Computed values

Within PBE, a 2D form of HfVS4 (space group C2/m, monoclinic) (1L nanosheet) is found to have a magnetic moment of 0.17 μB per atom.

Within rev-vdW-DF2, silicon-site indium (site 4 of 5) in ordered Si0.5Ge0.5 (space group Cm, monoclinic) (on 1 of 15 sublattice sites) (remark: doubtful) is found to have a substitutional energy of 0.88 eV.

Within r²SCAN, CdZnSSe (space group R3m, rhombohedral) is found to have a unit-cell parameter a of 4.044 Å, a lattice parameter c of 40.59 Å, a theoretical density of 5.006 g/cm³, a mean nearest-neighbour distance of 2.460 Å and a min. internuclear distance of 2.330 Å.

In the lab, TlPbI3 (Cmcm) shows a band gap of 2.25 eV (single crystal). Within HSE03, TlPbI3 (space group Cmcm, orthorhombic) is found to have a calculated smallest valence-to-conduction band gap at the same k-point of 2.673 eV.